Calculated properties

Formula & Symmetry & Case & Theory & Remark & Result & experiment \\
\hline
LaPt3Al2 & P6/mmm & - & r2SCAN & - & a 5.631 angstrom; cell parameter along the c axis 3.963 angstrom & - \\
PrAgSb$_{2}$ & P4/nmm & - & PBEsol & - & a 4.330 angstrom; cell parameter along the c axis 10.36 angstrom; density ρ 8.416 g/cm3; ⟨d$_{NN}$⟩ 2.985 angstrom; shortest interatomic contact 2.850 angstrom & a = 4.349, c = 10.67 Å (polycrystal, quoted from Sologub et al.) \\
ZrVSe$_{4}$ & P2$_{1}$ & - & PBEsol & - & a 5.563 angstrom; b lattice parameter 6.539 angstrom; cell parameter along the c axis 6.559 angstrom; density ρ 6.393 g/cm3; ⟨d$_{NN}$⟩ 2.545 angstrom; cell angle beta (conventional cell) 94.19 ° & - \\
InAl$_{4}$PAs$_{4}$ & Imm2 & Ga-on-Al substitution ($\mathrm{Ga_{Al}}$) (site 2 of 4), 1 out of 20 & r2SCAN & - & a 4.040 angstrom; b lattice parameter 4.040 angstrom; cell parameter along the c axis 28.65 angstrom; average of the 4 shortest interatomic distances from the doping site 2.466 angstrom; ΔV$_{atom}$/V$_{atom}$ -0.017 % & - \\
TaVFe$_{4}$ & F$\bar{4}$3m & Ni-on-Fe substitution ($\mathrm{Ni_{Fe}}$), 1 out of 16 & PBEsol & doubtful & a 6.584 angstrom; average of the 6 shortest interatomic distances from the doping site 2.353 angstrom; ΔV$_{atom}$/V$_{atom}$ 0.369 % & - \\
Fe$_{2}$Pt$_{5}$Pd$_{5}$ & C2/m & - & r2SCAN & - & a 11.63 angstrom; b lattice parameter 3.866 angstrom; cell parameter along the c axis 8.753 angstrom & - \\
Ca3Gd4O9 & R3 & Lu substituting for Ca (site 2 of 3), 1 in 6 & PBEsol & - & a 5.808 angstrom; cell parameter along the c axis 25.33 angstrom; average of the 3 shortest interatomic distances from the doping site 2.184 angstrom; ΔV$_{atom}$/V$_{atom}$ 0.487 % & - \\
tetragonal double perovskite Ba$_{2}$HoTaO$_{6}$ & - & - & PBEsol & - & a 5.912 angstrom; cell parameter along the c axis 8.439 angstrom & - \\
MgLaRhGe$_{2}$ & I$\bar{4}$m2 & - & r2SCAN & - & a 4.209 angstrom; cell parameter along the c axis 11.18 angstrom & - \\
W$_{4}$Rh$_{5}$Zn & P4/mmm & - & r2SCAN & - & a 2.758 angstrom; cell parameter along the c axis 18.89 angstrom & - \\
BaPtIn$_{2}$ & Cmcm & - & r2SCAN & - & a 4.546 angstrom; b lattice parameter 11.82 angstrom; cell parameter along the c axis 8.061 angstrom; density ρ 8.621 g/cm3; ⟨d$_{NN}$⟩ 2.906 angstrom; shortest interatomic contact 2.792 angstrom & - \\
CsH$_{2}$I & Pmmn & - & r2SCAN & - & a 5.500 angstrom; b lattice parameter 5.690 angstrom; cell parameter along the c axis 8.084 angstrom & - \\
Sc7CoBr12 & R-3 & Hf substituting for Sc (next to 5 Br and 1 Co), 14.3% Hf & r2SCAN & - & a 13.95 angstrom; cell parameter along the c axis 9.512 angstrom; average of the 6 shortest interatomic distances from the doping site 2.733 angstrom; ΔV$_{atom}$/V$_{atom}$ -1.110 % & - \\
ScSiSe3 & - & sheet & HSE06 & - & a 6.498 angstrom; height difference Δz between the highest and lowest atoms 3.435 angstrom & - \\
clinohedrite (CaH$_{2}$ZnSiO$_{5}$) & - & - & HSE06 & - & a 5.129 angstrom; b lattice parameter 15.96 angstrom; cell parameter along the c axis 5.418 angstrom & - \\
ScInO3 & R3 & Sn substituting for In (site 1 of 2), 1 in 8 & r2SCAN & - & a 5.469 angstrom; cell parameter along the c axis 14.87 angstrom; average of the 6 shortest interatomic distances from the doping site 2.104 angstrom; ΔV$_{atom}$/V$_{atom}$ -0.466 % & - \\
LaCuO$_{3}$ & Imma & Pd-on-Cu substitution ($\mathrm{Pd_{Cu}}$), 1 out of 8 & r2SCAN & - & a 5.440 angstrom; b lattice parameter 7.713 angstrom; cell parameter along the c axis 5.551 angstrom; average of the 6 shortest interatomic distances from the doping site 1.998 angstrom; ΔV$_{atom}$/V$_{atom}$ 1.706 % & - \\
MgAg$_{2}$Cu & I4/mmm & - & r2SCAN & - & a 4.051 angstrom; cell parameter along the c axis 7.787 angstrom; density ρ 7.892 g/cm3; ⟨d$_{NN}$⟩ 2.809 angstrom; shortest interatomic contact 2.809 angstrom & - \\
YNi3Ga2 & P6/mmm & Sc substituting for Y (6-fold site), 1 in 6 & r2SCAN & - & a 8.818 angstrom; cell parameter along the c axis 3.887 angstrom; average of the 6 shortest interatomic distances from the doping site 2.664 angstrom; ΔV$_{atom}$/V$_{atom}$ -0.849 % & - \\
Rb$_{2}$K$_{4}$AsBi & Amm2 & - & HSE06 & - & a 10.59 angstrom; b lattice parameter 6.214 angstrom; cell parameter along the c axis 10.75 angstrom; density ρ 2.870 g/cm3; ⟨d$_{NN}$⟩ 3.480 angstrom; mean As–neighbor distance (11 nearest neighbors) 3.768 angstrom & - \\
B19 TiPd & Pmma & - & r2SCAN & - & a 4.571 angstrom; b lattice parameter 2.778 angstrom; cell parameter along the c axis 4.875 angstrom; density ρ 8.276 g/cm3; ⟨d$_{NN}$⟩ 2.727 angstrom; mean Pd–neighbor distance (12 nearest neighbors) 2.795 angstrom & a = 4.56 Å (powder, X-ray diffraction, on the paper's own axes) \\
RbH$_{2}$OF & Pnma & Cl-on-F substitution ($\mathrm{Cl_{F}}$), 1 out of 8 & r2SCAN & - & a 8.062 angstrom; b lattice parameter 4.256 angstrom; cell parameter along the c axis 8.529 angstrom; average of the 2 shortest interatomic distances from the doping site 2.097 angstrom; ΔV$_{atom}$/V$_{atom}$ 5.928 % & - \\
In$_{2}$Al$_{3}$PAs$_{4}$ & R3m & - & r2SCAN & - & a 4.101 angstrom; cell parameter along the c axis 50.51 angstrom & - \\
Fe$_{2}$NiTe$_{2}$ & Ibam & - & r2SCAN+D3(BJ) & - & a 6.094 angstrom; b lattice parameter 14.04 angstrom; cell parameter along the c axis 4.709 angstrom; density ρ 7.018 g/cm3; ⟨d$_{NN}$⟩ 2.480 angstrom; mean layer spacing 7.018 angstrom & - \\
MgCd7Se6Te2 & C2 & As substituting for Se (site 2 of 3), 1 in 18 & r2SCAN & - & a 13.90 angstrom; b lattice parameter 6.214 angstrom; cell parameter along the c axis 12.41 angstrom; average of the 4 shortest interatomic distances from the doping site 2.586 angstrom; ΔV$_{atom}$/V$_{atom}$ -0.027 % & - \\
Mg$_{3}$PtGa$_{3}$Ge$_{2}$ & P$\bar{6}$2m & As-on-Ge substitution ($\mathrm{As_{Ge}}$), x_As = 25% & r2SCAN & - & a 6.762 angstrom; cell parameter along the c axis 4.005 angstrom; average of the 9 shortest interatomic distances from the doping site 2.820 angstrom; ΔV$_{atom}$/V$_{atom}$ 0.114 % & - \\
Co$_{2}$PtNi$_{2}$Al$_{5}$ & P4mm & - & r2SCAN & - & a 2.847 angstrom; cell parameter along the c axis 14.90 angstrom & - \\
rhombohedral LaAlO3 & R-3c & Cd substituting for La, 1 in 8 & PBEsol & - & a 5.346 angstrom; cell parameter along the c axis 13.02 angstrom; average of the 12 shortest interatomic distances from the doping site 2.690 angstrom; ΔV$_{atom}$/V$_{atom}$ -0.469 % & - \\
Cu2Mo2O7 & P-1 & - & r2SCAN & - & a 5.977 angstrom; b lattice parameter 7.110 angstrom; cell parameter along the c axis 7.365 angstrom; density ρ 5.324 g/cm3; ⟨d$_{NN}$⟩ 1.811 angstrom; mean Mo–neighbor distance (4 nearest neighbors) 1.842 angstrom & - \\
Sc$_{3}$InS & R$\bar{3}$m & Zn-on-In substitution ($\mathrm{Zn_{In}}$), 1 out of 7 & r2SCAN & - & a 6.788 angstrom; cell parameter along the c axis 8.313 angstrom; average of the 12 shortest interatomic distances from the doping site 3.359 angstrom; ΔV$_{atom}$/V$_{atom}$ -0.314 % & - \\
WO$_{3}$ & P$\bar{4}$2$_{1}$m & Te-on-W substitution ($\mathrm{Te_{W}}$), 1 out of 8 & r2SCAN & - & a 7.600 angstrom; cell parameter along the c axis 3.822 angstrom; average of the 6 shortest interatomic distances from the doping site 1.905 angstrom; ΔV$_{atom}$/V$_{atom}$ -1.070 % & - \\
Hg$_{3}$Zn$_{2}$Se$_{5}$ & Cm & Ag-on-Hg substitution ($\mathrm{Ag_{Hg}}$) (site 2 of 3), 1 out of 9 & r2SCAN & - & a 7.242 angstrom; b lattice parameter 4.183 angstrom; cell parameter along the c axis 17.60 angstrom; average of the 4 shortest interatomic distances from the doping site 2.577 angstrom; ΔV$_{atom}$/V$_{atom}$ -1.226 % & - \\